Within r²SCAN+D3(BJ), SnTe2Zn [P6_3mc] is found to have a lattice parameter a of 4.254 Å, a lattice constant c of 16.91 Å, a D_calc of 5.505 g/cm3, a mean nearest-neighbor separation of 2.699 Å and an average layer spacing d_avg of 8.454 Å.
Within PET-MAD-S 1.6 (machine-learned potential), CuAg3Pb2Te6 [P1] is found to have a volume of 33.5 Å³/atom.
The (001) surface of Na3HoCl6 [P21/c] (5.0 Å film) was studied in DFT (PBEsol), where its mean nearest-neighbor separation equals 2.594 Å, its film thickness (nucleus to nucleus) equals 4.656 Å and its shortest interatomic distance d_min equals 2.557 Å.
A neutral Cd_Te center (site 3 of 6) in Cd2MgTe6Zn3 [Pmm2] (pure-element reservoirs, 24-atom supercell) was studied in r2SCAN meta-GGA, where its E_form equals 3.54 eV.
BrI2Pt [C2/c] was studied in PET-OMat-S+D3(BJ) (machine-learned potential), where its volume equals 30.8 Å³/atom.
A Cu_Mg center in spinel Mg2O4V (substituted fraction x = 1/8) was studied in optB88-vdW, where its near-Fermi-level density of states (DOS, window half-width ≈ 0.4 eV) equals 0.343 states/eV per atom, its spin polarisation in the vicinity of the Fermi level equals 97.52 %, its total magnetic moment per cell equals 3 μ_B and its highest spin magnetic moment among all atomic sites equals 0.866 μ_B.
Zirconium-site vanadium in L12 Al3Zr (substituted fraction x = 1/8) was studied in MS0 (remark: doubtful: it includes the strain energy of another functional's geometry), where its energy of substitution equals 1.65 eV.
NiRhY3(010) [P2_1/m] (film thickness 7.9 Å) was studied in r2SCAN meta-GGA, where its near-Fermi-level density of states (DOS, window half-width ≈ 0.2 eV) equals 0.823 states/eV per atom.
A Zn_Au center in AsAuKRb [Ama2] (substituted fraction x = 1/8) was studied in N12 (remark: doubtful), where its total magnetic moment per cell equals 0.052 μ_B and its highest spin magnetic moment among all atomic sites equals 0.002 μ_B.
Pd substituting for Ni (next to 12 Ni) in Fe3Ni13 [P-6m2] (1 in 39) was studied in r2SCAN meta-GGA, where its near-Fermi-level density of states (DOS, window half-width ≈ 0.4 eV) equals 0.789 states/eV per atom, its spin polarisation in the vicinity of the Fermi level equals -63.57 %, its total magnetic moment per cell equals 53.71 μ_B and its highest spin magnetic moment among all atomic sites equals 3.113 μ_B.
Cu4Pd(010) [C2/m] (film thickness 3.7 Å) was studied in DFT (PBEsol) (remark: doubtful), where its work function Φ equals 4.91 eV.
In experiments on bulk YNbO4 (C2/c), the band gap is 4.1 eV. The (010) surface of YNbO4 [P2/c] (10.8 Å film) was studied in HSE06 hybrid DFT, where its theoretical electronic band gap equals 4.73 eV.
A neutral Te_i center in ordered HfSe1.25Te0.75 [Pm] (24-site supercell) was studied in mTASK, where its theoretical largest gap near E_F equals 0.706 eV and its theoretical E_LUMO − E_HOMO equals 0.706 eV.
Within BEEF-vdW, a Sc_Zr center in Te5Zr [Cmcm] (substituted fraction x = 1/6) (remark: doubtful) is found to have an energy of substitution of 0.02 eV.
Within HSE06 hybrid DFT, Cd4MgS3Te2 [I-4m2] is found to have a volume of 28.8 Å³/atom.
CoCu8NiPt4 [P2/m] was studied in PET-OMat-S (machine-learned potential), where its volume equals 13.0 Å³/atom.
Within DFT (PBEsol), a neutral W-on-Nb antisite (site 2 of 5) in Nb14WZn [P4/mmm] (32-atom cell) is found to have a near-Fermi-level density of states (DOS, window half-width ≈ 0.4 eV) of 1.026 states/eV per atom.
Within HISS, AlAs3In4P2(010) [Cm] (film thickness 6.3 Å) (remark: doubtful: it includes the strain energy of another functional's geometry) is found to have an E_surf of 0.77 J/m^2.
Within MS0, Sc3Te4 [Pbam] is found to have a near-Fermi-level density of states (DOS, window half-width ≈ 0.4 eV) of 0.348 states/eV per atom.
La12AlSn3 [P4/mmm] was studied in DFT-LDA, where its near-Fermi-level density of states (DOS, window half-width ≈ 0.4 eV) equals 1.122 states/eV per atom.
A neutral Va_Ge center (site 2 of 5) in ordered Ge2.5Si2.5C [P1] (48-site supercell) was studied in r2SCAN meta-GGA, where its mean outward relaxation of the nearest neighbours around the defect equals -0.201 Å and its max. displacement of host atoms equals 0.699 Å.
Within r2SCAN meta-GGA, a Pb_In center in InScZr [P6_3/mmc] (substituted fraction x = 1/12) (remark: doubtful: the cells may differ in a second way, such as a distortion that only some of them made, so their differences needn't come from the stated change) is found to have a mean dopant–neighbour distance over the 11 closest atoms of 3.188 Å.
A neutral H_i center in Cl6Ge2Mn [C2/m] (27-site supercell) was studied in DD-RSH-CAM, where its theoretical largest gap near E_F equals 4.526 eV, its theoretical E_LUMO − E_HOMO equals 4.526 eV, its total magnetic moment per cell equals 14 μ_B and its highest spin magnetic moment among all atomic sites equals 4.659 μ_B.
Within HISS, CaP2Pd4(001) [P4_2/mnm] (film thickness 5.5 Å) is found to have a work function Φ of 4.05 eV.
Within HSE06 hybrid DFT, ordered ScSe0.5S0.5(11-20) [R3m] (film thickness 5.5 Å) is found to have a theoretical electronic band gap of 0.00 eV.
In experiments on Ca4IrO6 (R-3c), the ordered moment is 0.42 μB (for Ir, taking the moments' arrangement from a calculation, at 4 K, by neutron diffraction, on a powder). Ca4IrO6 [R-3c] was studied in r²SCAN+rVV10, where its highest spin magnetic moment among all atomic sites equals 0.504 μ_B.
A (100) surface slab of BFeIr (~8 Å thick, indexed on the ordered crystal's axes, outermost Fe replaced by Mn) was studied in HSE06 hybrid DFT, where its work function Φ equals 4.64 eV.
Mo3S6Te2Zr [Imm2] was studied in r²SCAN+D3(BJ), where its near-Fermi-level density of states (DOS, window half-width ≈ 0.4 eV) equals 0.409 states/eV per atom.
ordered LaP0.5As0.5(110) [P4/mmm] (film thickness 12.1 Å) was studied in r2SCAN meta-GGA (remark: doubtful: the gap is so narrow that the bands may be crossed or inverted), where its theoretical electronic band gap equals 0.12 eV.
Within r2SCAN meta-GGA, a Cd_Ag center (site 4 of 6) in Ag3AuIn2 [P3m1] (substituted fraction x = 1/24) is found to have a near-Fermi-level density of states (DOS, window half-width ≈ 0.4 eV) of 0.317 states/eV per atom.
Within PBEsol+D3, Cs4SrCaMg2Bi4 [I-42m] is found to have a theoretical electronic band gap of 0.56 eV.
BaGaPd2Sb(100) [P4/nmm] (film thickness 9.3 Å) was studied in v2-sregTM, where its work function Φ equals 3.60 eV.